Calculated properties

Formula; Space group; Case; lab value; Theory; Remark; Result
Hf4Ni4AlSn; P4/m; -; -; BLYP; doubtful: it includes the strain energy of another functional's geometry; energy relative to the composition-weighted average of Hf2Ni2Sn and Hf2Ni2Al in their P4/mbm forms -9.753 meV/atom
rock-salt ZrC; -; -; -; GGA-PBE; -; "density of states within about 0.4 eV of the Fermi energy 0.163 states/eV per atom; intraband plasma frequency ω_p (isotropic average) 3.136 eV; ⟨ρλ⟩ (orientational average) 31.87 10⁻¹⁶ Ω m²"
Al1 In2 P3; P3m1, no. 156; -; -; GGA-PBE; -; "unit-cell parameter a 4.104 Å; lattice parameter c 10.06 Å"
Hf2 N6 Ta3 Zr1; P3m1, no. 156; O_N center (site 6 of 6), 1 in 24; -; r²SCAN; -; "unit-cell parameter a 3.037 Å; lattice parameter c 16.73 Å; doped-site bond distance d_avg, averaged over the 6 nearest neighbours 2.280 Å; change in cell volume per atom 0.153 %"
TiNbSi2; Immm; (010) surface, 8.9 Å film; -; vdW-DF2; doubtful: it includes the strain energy of another functional's geometry; surface formation energy 1.0 J/m^2
Ir1 Ni1 Pt6 Si8; Cm, no. 8; -; -; PET-OMat-S (machine-learned potential); -; "v_t (polycrystal) 2.474 km s⁻¹; elastic Debye temperature θ_D 336.1 K"
Se4 Sn1 Ti1; P2/m, no. 10; As_Se center (next to 1 Sn and 2 Ti), 1 in 16; -; r²SCAN+D3(BJ); -; ΔE_sub 1.1 eV
hexagonal Na3Bi; P63/mmc; -; Na3Bi (bilayer (two triple layers), (001) oriented, P63/mmc): band gap 0.41 eV (few layers, film, 2 layers, 5 K, scanning tunnelling spectroscopy); HSE; -; calculated band-gap energy 0.2 eV
Al1 As3 Ga3 P1; R3m, no. 160; -; -; GGA-PBEsol; doubtful; "average electronic part of the relative permittivity 12.03; direction-averaged n(0) 3.468"
S1 Se1 Ti1; -; neutral V_Se center in a sheet, 36-atom cell; -; GGA-PBE; -; "total magnetic moment per cell 1.313 μ_B; largest local magnetic moment (spin contribution) 0.123 μ_B"
Ge7 Si4 Sn1; Cm, no. 8; P_Si center (site 4 of 4), 8.33% P; -; GGA-PBE; -; "unit-cell parameter a 15.05 Å; b-axis length 4.061 Å; lattice parameter c 9.625 Å; doped-site bond distance d_avg, averaged over the 4 nearest neighbours 2.453 Å; change in cell volume per atom 0.111 %"
ZrSnSe4; P2/m; -; -; PBE+D3(BJ); -; average layer-to-layer distance 5.972 Å
O4 Sn1 Ti1(110) surface; I41md, no. 109; 9.5 Å film; -; GGA-PBE; -; calculated minimum direct energy gap 2.277 eV
Co1 Cu1 Ni4; Cm, no. 8; -; -; GGA-PBEsol; doubtful: it includes the strain energy of another functional's geometry; energy relative to the composition-weighted average of Co5Cu and Ni5Cu in their Cm forms -5.816 meV/atom
ordered In0.5Ga0.5Bi; P-4m2, no. 115; -; -; GGA-PBEsol; doubtful: the k-mesh, or the interpolation on it, may be too coarse; density of states within about 0.2 eV of the Fermi energy 0.267 states/eV per atom
LaFe2Ge2; I4/mmm; (100) surface, 8.2 Å film; -; optB88-vdW; doubtful; density of states within about 0.2 eV of the Fermi energy 1.425 states/eV per atom
Cl6 Tl2 W1; Fm-3m, no. 225; -; -; r²SCAN+SOC; -; calculated band-gap energy 0.0 eV
I4 Pb1 Sn1; R-3m, no. 166; Te_I center (next to 3 Pb), 6.25% Te; -; PBE+D3(BJ); -; "unit-cell parameter a 4.463 Å; lattice parameter c 41.97 Å; doped-site bond distance d_avg, averaged over the 3 nearest neighbours 3.107 Å; change in cell volume per atom -2.183 %"
Nb1 O8 Ti2 V1; P1, no. 1; Pb_Ti center (site 2 of 2), 1 in 6; -; HSE; doubtful; calculated largest spacing between adjacent energy levels near the Fermi level 1.446 eV
Bi1 In1(001) surface; P4/nmm, no. 129; 4.9 Å film; -; GGA-PBE; -; vacuum work function 4.4 eV
HfZrO4; Pc; Y substituting for Zr, 1 in 4; -; GGA-PBEsol; -; ΔE_sub 2.4 eV
ordered GaP0.5Sb0.5; P3m1, no. 156; Te_Sb center, 1 in 9; -; GGA-PBE; doubtful; density of states within about 0.4 eV of the Fermi energy 0.123 states/eV per atom
ordered WS0.5Se1.5; P3m1, no. 156; neutral V_Se center (site 2 of 3), 24-atom cell; -; PBE+D3(BJ); -; "mean radial displacement of the defect's first coordination shell (positive outward) -0.077 Å; largest displacement of a host atom 0.097 Å"
ordered Mg0.25Cd0.75S; P21/m, no. 11; -; -; GGA-PBEsol; -; mean atomic volume 19 Å³ per atom
Ga4AlP5; Imm2; (100) surface, 7.8 Å film; -; HSE06@PBE; -; calculated band-gap energy 2.0 eV
ordered Sc0.75Al0.25N; R-3m, no. 166; neutral V_N center (next to 3 Al and 3 Sc), 32-atom cell, from the pure elements; -; r²SCAN; -; E_form 3.7 eV
Mg2CdZn3O6; P31m; (10-10) surface, 14.9 Å film; -; r²SCAN; -; conduction band minimum below the vacuum level 4.0 eV
Ta2O5; Cmmm; Mo substituting for Ta, 1 in 8; -; GGA-PBEsol; -; "total magnetic moment per cell 1 μ_B; largest local magnetic moment (spin contribution) 0.382 μ_B"
Pt1 Si2 Ti1(010) surface; Pmc21, no. 26; 13.3 Å film; -; optB86b-vdW; -; vacuum work function 4.9 eV
LiMg14Zr; Amm2; neutral Mg vacancy (site 2 of 7), 32-atom cell; -; GGA-PBEsol; -; density of states within about 0.4 eV of the Fermi energy 0.497 states/eV per atom
Cu3 Se2(100) surface; P-421m, no. 113; 6.4 Å film; -; optB88-vdW; -; vacuum work function 5.6 eV
S1 Se1 W1; P-3m1, no. 164; 2D sheet, 1 layer; -; r²SCAN; doubtful; ionization potential 6.0 eV